DFT results

1. C2GaV [P63mc]: PBEsol frequency of the lowest Γ-point optical mode (negative values denote imaginary frequencies) 82.01 cm^-1
2. MgHgZn6S8 [P3m1]: PBE+D3(BJ) reciprocal of the direction-averaged inverse hole effective mass 0.538 mₑ
3. B2 CoGa [Pm-3m]: PBEsol (remark: without LO-TO splitting) highest phonon wavenumber at q = 0 (without LO–TO splitting) 244 cm^-1
4. CoFeNiPd [Pmmm]: PBE near-Fermi-level density of states (DOS, window half-width ≈ 0.2 eV) 0.684 states/eV per atom, spin polarization near the Fermi level -59.02 %, maximum spin magnetic moment on a single atom 2.842 μ_B
5. AuCdSb [P4/nmm], 3 GPa: CHGNet 0.3.0 (machine-learned potential) V/N 25.0 Å^3/atom
6. C3Ge4Pb3Si4 [R3m], cell parameters taken from Sn3Si4C3Ge4: rVV10 near-Fermi-level density of states (DOS, window half-width ≈ 0.4 eV) 0.309 states/eV per atom
7. sillimanite (Al2SiO5) [Pnma], -3% biaxial strain in the (100) plane: SevenNet-0 (machine-learned potential) V/N 10.4 Å^3/atom [lab value: unstrained Al2SiO5 (Pnma): volume 10.37 Å³/atom (diffraction)]
8. MnCl2 (manganese chloride) [C2/m]: r2SCAN (remark: doubtful) CBM effective mass 1.84 mₑ
9. WMoS3Se [P3m1], -1.5% biaxial strain in the (0001) plane: GW (G0W0 from PBEsol) computed Eg 1.24 eV
10. AsBInN [P-6m2]: PET-MAD-S 1.6+D3(BJ) (machine-learned potential) heat of formation 0.35 eV per atom
11. ScInO3 [R-3c]: SevenNet-0 (machine-learned potential) shear modulus (VRH average) 55.04 GPa, isotropic Young's modulus in the Voigt–Reuss–Hill (VRH) scheme 146.6 GPa, C11 271.1 GPa, C12 165.3 GPa, C13 85.64 GPa, C33 169.8 GPa
12. Si3Sn7 [R3m]: PBEsol heat of formation 0.11 eV per atom
13. GeO4Ti [P312], (0001)-plane biaxial strain: -0.5%: r2SCAN computed Eg 4.46 eV
14. PbZrO3 (PZO) [I4/m]: LDA (remark: doubtful: it includes the strain energy of another functional's geometry) ΔE relative to P4mm 66.49 meV atom⁻¹
15. AlMo2W [P2/m], (100)-plane biaxial strain: -0.8%: r2SCAN maximum distance from W to its first-shell neighbors 2.725 angstrom, strain perpendicular to the (100) plane 0.616 %
16. BiOBr [Pnma], +0.75% biaxial strain in the (001) plane: r2SCAN static dielectric constant κ 26.4
17. Ti2SiTe6 [C2/m], -2% biaxial strain in the (001) plane: PBE+D3(BJ) maximum distance from Ti to its first-shell neighbors 2.772 angstrom, strain perpendicular to the (001) plane 1.628 %
18. B2 VRu [Pm-3m], +2% biaxial strain in the (001) plane: PBE V/N 13.7 Å^3/atom [lab value: unstrained VRu (Pm-3m): volume 13.50 Å³/atom (diffraction)]
19. K2S3 (potassium trisulfide) [Cmc21]: LDA computed Eg 1.17 eV
20. Al2BN3, ultrathin sheet, in-plane strain: +1%, biaxial: PBEsol E_vac − E_CBM 2.17 eV
21. cubic perovskite YAlO3 [Pm-3m]: r2SCAN heat of formation -3.53 eV per atom [lab value: YAlO3 (perovskite, Pnma): formation enthalpy -1813.4 kJ/mol (298 K)]
22. Ag5Cu2In3 [Pm], 6 GPa: PBE maximum distance from Cu to its first-shell neighbors 3.003 angstrom, relative volume change -7.177 %
23. PbSi2 [C2/m]: PBE lattice parameter a 13.87 angstrom, length of lattice vector b 4.192 angstrom, c-axis length 6.043 angstrom, calculated density 5.497 g/cm^3, mean NN distance 2.468 angstrom, β (conventional cell) 115.1 °
24. PbSSeSn, ultrathin sheet: HSEsol computed Eg (direct) 1.205 eV
25. ClGa2Sb [P-6m2]: LDA near-Fermi-level density of states (DOS, window half-width ≈ 0.2 eV) 0.250 states/eV per atom
26. Ga3ScO6 [R3], on the lattice of Ga3AlO6: GFN1-xTB (tight binding) shear modulus (VRH average) 32.71 GPa, isotropic Young's modulus in the Voigt–Reuss–Hill (VRH) scheme 89.45 GPa, C11 207.6 GPa, C12 98.17 GPa, C13 54.78 GPa, C33 188.8 GPa
27. Cd2SeTe, ultrathin sheet: PBEsol mean NN distance 2.791 angstrom, distance between the outermost atomic planes 3.725 angstrom, lattice parameter a 3.952 angstrom, length of lattice vector b 7.948 angstrom, avg. NN distance at the Cd site (5 neighbors) 2.862 angstrom
28. FeTaO4 (iron(III) tantalate) [F222], uniaxial strain ∥ [100]: +1.6%: PET-OMat-S (machine-learned potential) strain energy 2.461 meV atom⁻¹, uniaxial tensile stress (negative in compression) 4.031 GPa
29. Fe3O4 (ferroferric oxide) [I41md]: PBEsol V/N 10.3 Å^3/atom [lab value: Fe3O4 (Fd-3m): volume 10.58 Å³/atom (diffraction)]
30. BaCoOSe [Cmcm], +1.2% biaxial strain in the (001) plane: PBEsol V/N 20.1 Å^3/atom
31. AuNb [P4/mmm]: MACE-MPA-0 (machine-learned potential) (remark: without LO-TO splitting) highest phonon wavenumber at q = 0 (without LO–TO splitting) 129 cm^-1
32. Ir5Ru [C2/m]: optB88-vdW near-Fermi-level density of states (DOS, window half-width ≈ 0.2 eV) 0.876 states/eV per atom